Computed values

PBEsol+DMFT predicts that a neutral Ir monovacancy in HfIrCoAl [F-43m, No. 216] (32-site supercell) has a largest lasting magnetic moment of any d shell in the paramagnetic regime of 0.727 μB and a max. instantaneous d moment of 1.523 μB.

HSE06 hybrid DFT predicts that Li4ZnN2 [R-3m, No. 166] has a calculated largest eigenvalue gap in the neighborhood of the Fermi level of 2.055 eV and a calculated energy gap between occupied and unoccupied states of 2.055 eV.

MS-B86bl predicts that a neutral Ni interstitial in ZrNiSi [Pnma] (24-atom cell) (remark: doubtful: the average over energy may be far from the value at the Fermi level itself, and can even change the other way) has a DOS within ~0.4 eV of EF of 0.498 states/eV per atom.

PET-OMat-S (machine-learned potential) gives a neutral Si monovacancy (site 1 of 5) in ordered Sn0.25Si0.75 [P-4m2, No. 115] (supercell size: 24 atoms, chemical potential limit: Sn-rich) a defect formation enthalpy ΔHf of 2.1 eV.

PBEsol+DMFT gives a (100)-oriented film of TiAu (≈14-Å-thick layer) a calculated VBM–CBM gap of 0.0 eV.

N12 gives In6AlGaAs2Sb6 [Cm, No. 8] an E_form of -0.1 eV per atom.

PET-MAD-S 1.6 (machine-learned potential) gives a neutral S interstitial in Zr4AsN2S [P-6m2, No. 187] (32-atom supercell, elemental reference states) a defect formation enthalpy ΔHf of 3.7 eV.

mBEEF predicts that the (0001) VMo4 surface [R-3m, No. 166] (17.9 Å thin film) has a work function Φ of 3.9 eV.

N12 gives SrCu2B2O6 [I4/mcm, No. 140] (remark: not the ground state) a largest atomic spin magnetic moment of 0.547 μB.

PET-MAD-S 1.6 (machine-learned potential) predicts that Ta3NbN5 [Cm] has a V/N of 11 Å³ per atom.

PBE0 gives Cs3KH4S2Se2 [P1, No. 1] a strong-absorption onset (α = 10 μm⁻¹) of 5.336 eV, a spectral reflectance at 589 nm of 6.650 %, a n(589 nm) of 1.695, an Im(ñ) at 589 nm of 0.000, a n(193 nm) of 1.986 and an Im(ñ) at 193 nm of 0.520.

PET-OMat-S (machine-learned potential) gives ordered HfTe0.5Se0.5 [Pc, No. 7] a bulk elastic modulus of 118 GPa.

r2SCAN meta-GGA gives a neutral Ga monovacancy (12-fold site) in YNi4Ga6 [P-6m2, No. 187] (33-atom supercell, elemental reference states) a defect formation enthalpy ΔHf of 1.8 eV.

r2SCAN meta-GGA predicts that In incorporated on the Zn sublattice (6-fold site) in Nb6Zn7 [R-3m, No. 166] (substitution level 1/28) has a substitution energy of 0.3 eV.

r2SCAN+D3(BJ)-ATM+SOC gives Cd incorporated on the Pd sublattice (site 4 of 4) in Pt2Pd9Cu [P4/mmm, No. 123] (5.56% Cd-doped) a DOS within ~0.4 eV of EF of 1.232 states/eV per atom.

r2SCAN0 gives sphalerite ZnTe a calculated largest eigenvalue gap in the neighborhood of the Fermi level of 3.330 eV and a calculated energy gap between occupied and unoccupied states of 3.330 eV. In experiments on it, the band gap is 2.39 eV (2 K).

DFT-LDA predicts that Ti4MnCo [P2/m] has a V/N of 13 Å³ per atom.

HSE06 hybrid DFT predicts that Zr incorporated on the Hf sublattice (site 3 of 3) in Hf5TiN6 [P-6m2, No. 187] (substitution level 1/20) has a DOS within ~0.4 eV of EF of 0.190 states/eV per atom.

r2SCAN+D3(BJ)-ATM predicts that the (100) surface of ZrTaN3 [Pnma] (8.6 Å film) has a calculated Eg (direct) of 0.992 eV.

r2SCAN+rVV10 predicts that a 2D sheet of Nb2CSSe [P3m1, No. 156] (3-layer) (remark: doubtful) has a work function Φ of 5.2 eV.

r2SCAN meta-GGA predicts that the (010) RaS2 surface [C2/c, No. 15] (9.6 Å thin film) (remark: doubtful: it includes the strain energy of another functional's geometry) has a surface energy per unit area of 0.6 J m⁻².

DFT-LDA predicts that the (0001) C40 CrSi2 surface (8.4 Å thin film) has a calculated VBM–CBM gap of 0.0 eV. When bulk CrSi2 (C40, P6222) is measured, the band gap is 0.35 eV (single crystal).

HSE06 hybrid DFT predicts that the (010) double perovskite La2ZnRhO6 surface (8.5 Å thin film) (remark: doubtful: this k-mesh is coarse for a metal) has an electron affinity (EA) of 4.7 eV.

DFT (PBEsol) predicts that Zn incorporated on the Sn sublattice (site 3 of 3) in Ca2Ag3AlSn4 [C222, No. 21] (substitution level 1/12) (remark: doubtful) has a substitution energy of 0.4 eV.